Simulation summary

[r2SCAN+rVV10] monoclinic K₂Se₄SnU in P2/m: electron DOS effective mass = 5.5 m0, conduction band effective density of states Nc at 300 K = 3.3e+20 cm⁻³, CB1–CB2 separation within the CBM spin channel = 0.12 eV, hole effective mass mh* = 1.9 m0, density of states effective mass of holes = 4.7 m0, valence band effective density of states Nv at 300 K = 2.5e+20 cm⁻³
[DFT-r2SCAN] monoclinic O₉Te₂V₂ in P2₁/c: modulus of elasticity in shear = 28.7 GPa, Young's modulus = 67.3 GPa, Poisson's ratio (μ) = 0.17, density ρ = 4.76 g/cm^3, bulk modulus = 33.7 GPa, elastic anisotropy index Aᵁ = 1.4
[DFT-r2SCAN] UOS in P213: U magnetic moment = 1.64 Bohr magnetons, O magnetic moment = -0.06 Bohr magnetons, S magnetic moment = -0.04 Bohr magnetons; vs measured: UOS (P4/nmm): ordered moment = 1.9 μB (for U, 4.2 K, neutron diffraction at liquid-helium temperature)
[DFT-r2SCAN] tetragonal ordered In₀.₂Ga₀.₄Al₀.₄ in P4/mbm: worst-axis resistivity scaling figure of merit ρ0 × λ = 9.78 ×10⁻¹⁶ Ω m²